## FeRh2In (space group R-3m)
PBEsol+SOC results
remark: not the ground state
magnetization M: 0.0 μB/atom

## MnCo2Sn (space group Fm-3m), +1.5% biaxial strain in the (001) plane
LDA results
magnetization M: 1.3 μB/atom
measured: unstrained MnCo2Sn (Fm-3m): saturation moment per atom = 1.225 μB (polycrystal, 4.2 K, magnetisation at 70 kOe)

## V5Cr (space group P4/mmm), in the unit cell of Ta5Cr
PBEsol+SOC results
remark: doubtful
magnetization M: 0.3 μB/atom

## Sn2V2CGe3 (space group Pmm2)
r²SCAN results
remark: doubtful: it relaxed to a cell whose proportions differ from the given one's by over 8%
magnetization M: 0.5 μB/atom

## Ca2Co3Au (space group R-3m), +2% biaxial strain parallel to (10-10), zero out-of-plane strain
HSE results
magnetization M: 0.7 μB/atom

## MgBeCu2F8 (space group P-1)
GGA-PBEsol results
magnetization M: 0.2 μB/atom

## Ta2FeCoPt4 (space group Cmmm)
PBEsol+SOC results
magnetization M: 0.4 μB/atom

## Li2CrOF5 (space group Cm)
vdW-DF2 results
magnetization M: 0.1 μB/atom

## CoIr7 (space group Fm-3m)
HSE results
magnetization M: 0.3 μB/atom

## InFeCl6 (space group P-1)
r²SCAN results
magnetization M: 0.0 μB/atom

## TaVCo2Sb2 (space group P-4m2)
GGA-PBEsol results
magnetization M: 0.3 μB/atom

## CoSn2I6 (space group C2/m), in the unit cell of CoPb2I6
rVV10 results
magnetization M: 0.3 μB/atom